Formula; Space group; lab value; Method; Result
BaCoCl4; I41/amd; -; r²SCAN+U+rVV10; calculated min. direct gap 3.78 eV
Eu3WO6(BO3); P63; Eu3WO6(BO3) (P3): volume = 12.32 Å³/atom (diffraction); r2SCAN meta-GGA; volume per atom 12.3 Å³/atom